When Ag4Zn2InGa intermetallic (Cmmm) (+1.5% [001] uniaxial strain, lateral dimensions fixed) is calculated with GGA-PBEsol, the mean density of states in a window of roughly ±0.2 eV centred on E_F is 0.283 states/eV per atom.

We ran HSE on InAl4Sb3As2 (R3m) (using the GaAl4Sb3As2 cell parameters) and found that its computed band gap E_g is 1.25 eV.

We ran GGA-PBEsol on SrIn2SnO6 (strontium indium tin oxide) (R-3) and found that its B_0 is 93 GPa.

When CsHSe (Ama2) is calculated with LDA (remark: doubtful), the harmonic average of the effective mass of holes over crystal directions is 0.901 mₑ.

When Ba4B2O6BrCl (P3m1) is calculated with optB88-vdW (remark: doubtful: it includes the strain energy of another functional's geometry), the enthalpy of formation is -3.06 eV per atom.

We ran CHGNet 0.3.0 (machine-learned potential) on DyNi2O6 (dysprosium nickel oxide) (P-31m) and found that its Voigt–Reuss–Hill shear modulus is 41.54 GPa, its Young's modulus (Voigt–Reuss–Hill average) is 111.1 GPa, its second-order elastic constant C11 is 160.7 GPa, its second-order elastic constant C12 is 100.8 GPa, its second-order elastic constant C13 is 83.84 GPa and its second-order elastic constant C33 is 165.0 GPa.

When Sc2InAlN4 (scandium indium aluminum nitride) (P2/m) (uniaxially strained by +2.4% along [100]) is calculated with GGA-PBEsol, the computed band gap E_g is 1.36 eV.

When CdZnSi2P4 (I-4) is calculated with rVV10, the computed band gap E_g is 1.51 eV.

When Fr2Li3Cl5 (francium lithium chloride) (C2/m) is calculated with r²SCAN, the lowest Γ-point phonon frequency excluding acoustic modes (imaginary reported as negative) is 31.00 cm⁻¹.

When ScOI (C2/m) is calculated with rVV10, the computed band gap E_g is 1.86 eV.

We ran r²SCAN on TiNbIn2 intermetallic (P4/mmm) and found that its resistivity–mean free path product in the basal plane is 13.92 10⁻¹⁶ Ω m² and its bulk resistivity × MFP, c direction is 16.73 10⁻¹⁶ Ω m².

We ran HSE on ZnGeN2 (R-3m) and found that its computed band gap E_g is 2.06 eV. Experimentally, ZnGeN2 (Pna21) has a band gap of 3.2 eV.

When Nb3Ru4Cu (I4/mmm) is calculated with SevenNet-0 (machine-learned potential), the lowest Γ-point phonon frequency excluding acoustic modes (imaginary reported as negative) is 59.76 cm⁻¹.

We ran TPSS on BaY3Pd (Pm-3m) and found that its enthalpy of formation is -0.16 eV per atom.

When Rb2KTlCl4 (rubidium potassium thallium chloride) (P2/m) is calculated with GGA-PBEsol, the B_0 is 19 GPa.

When Ca3Zn2Ga intermetallic (P4/mmm) ((100) plane strained biaxially by +1%, remaining dimensions unchanged) is calculated with PET-OMAD-S (machine-learned potential) (remark: without LO-TO splitting), the highest phonon wavenumber at q = 0 (without LO–TO splitting) is 173 cm⁻¹.

We ran GGA-PBEsol on LaNiIn3 intermetallic (I-4m2) and found that its average volume per atom is 23.0 Å^3/atom.

When Ca5STe4 (I-4m2) is calculated with PET-OMAD-S (machine-learned potential) (remark: doubtful: the cell is unstable against strain in DFT), the second-order elastic constant C44 is 4.43 GPa, the polycrystalline Poisson's ratio ν (Hill average) is 0.382, the isotropic aggregate V_P is 3.217 km/s, the v_t (polycrystal) is 1.405 km/s and the elastic-constant Debye temperature T_D is 141.4 K.

When ordered Hf0.5Zr0.5Au4 (P4/m) is calculated with r2SCAN+rVV10, the enthalpy of formation is -0.45 eV per atom.

We ran AM05 on Zn7S2Se3Te2 (R3m) and found that its computed smallest direct gap is 0.364 eV.

We ran HSE on HfPdCu4 intermetallic (F-43m) and found that its computed band gap E_g is 0.00 eV.

We ran PET-MAD-S 1.6 (machine-learned potential) on Y3Au2Ga intermetallic (P4/mmm) and found that its B_0 is 73 GPa.

We ran r²SCAN on BaCu2GeS4 (P3121) (+0.8% (0001) biaxial strain) and found that its average volume per atom is 21.8 Å^3/atom. Experiment gives unstrained BaCu2GeS4 (P31) a volume of 21.65 Å³/atom (diffraction).

We ran HSE on LiMn2GaO4 (lithium manganese gallium oxide) (I-42m) (remark: not the ground state) and found that its average volume per atom is 12.3 Å^3/atom.